Crystal  Space group  Case  experiment  Method  Remark  Result
Li2KBO3  Pnma  -  density 2.25 g/cm³ (single crystal, calculated from the measured cell, X-ray diffraction)  r2SCAN  -  density 2.28 g/cm³; energy above competing phases -4 meV/atom; cohesive energy 5.00 eV/atom
Al31Si  Pm-3m  -  -  r2SCAN  -  net moment 0.00 μB per atom
Sn4SI6  C2/m  -  Sn4SI6 (monoclinic): density 5.31 g/cm³ (directly measured density)  r2SCAN+rVV10  -  density 5.34 g/cm³; energy above competing phases 4 meV/atom; cohesive energy 2.86 eV/atom
Heusler AlPd2Sc(211) surface  Fm-3m  -  -  r2SCAN  perhaps lowered by a distortion  surface energy 1.58 J/m²
BiSbTe3  R3m  -  -  optB86b-vdW  -  exfoliation energy 24.5 meV/Å²
Bi2Ca3O(110) surface  Cmcm  -  -  r2SCAN+rVV10  -  surface energy 0.69 J/m²
Sr2GeS4  P21/m  -  -  HSE06  -  computed least direct gap 3.50 eV; computed band gap with spin-orbit coupling 3.44 eV
half-Heusler ZrNiSn  F-43m  (111) surface  -  r2SCAN+rVV10  from the mean of two faces 1.1 eV apart; about 0.4 eV more on a face of like energy  semilocal electron affinity 3.53 eV; semilocal ionisation energy 4.15 eV
Ga2GeSe  I-42d  (110) surface  -  r2SCAN+rVV10  -  ionization potential 5.07 eV
RuMn2V3(203) surface  P4/mmm  -  -  r2SCAN  -  surface energy 2.53 J/m²
Hf3Cu2Tl2Se8  C2/m  -  -  r2SCAN  -  energy of formation -1.12 eV per atom
GaFe8  I4/mmm  -  -  r2SCAN  -  net moment 2.32 μB per atom
Zn2CdTe3  Cc  -  -  r2SCAN  -  electronic permittivity by r2SCAN 7.79
åkermanite-type CoBa2Ge2O7(001) surface  -  -  -  r2SCAN  -  surface energy 0.91 J/m²
Tc2Ge  I4/mmm  -  -  r2SCAN  -  net moment 0.00 μB per atom
Pt3Ac4Te  P63/mmc  -  -  r2SCAN  -  energy of formation -1.41 eV per atom
HfSc5N6  C2/m  -  -  r2SCAN  100% if the elements aren't told apart  share of the equilibrium shape on its main form of face 67 %
Ta12YGd3O36  Cm  -  -  r2SCAN  -  volume 12.5 Å³ per atom
Sc4N3  R-3m  (0001) surface  -  r2SCAN  -  work function 4.71 eV
CrBaN2(010) surface  Cmce  -  -  r2SCAN  -  work function 2.03 eV
Zr8N5  P-4m2  (201) surface  -  r2SCAN+rVV10  -  surface energy 2.26 J/m²
Zn4KSbO7  P63mc  -  -  r2SCAN  -  density 5.47 g/cm³; energy above competing phases -7 meV/atom; cohesive energy 3.94 eV/atom
beta-CuSCN  R3m  -  CuSCN (Pbca): volume 16.53 Å³/atom (diffraction)  HSE06  -  volume 17.9 Å³ per atom
RbAsO2  Pbcm  -  -  G0W0 from r2SCAN (with r2SCAN's spin-orbit coupling added)  -  computed least direct gap by G0W0 with spin-orbit coupling 6.46 eV; computed excess of the least direct gap over the band gap by G0W0 with spin-orbit coupling 0.02 eV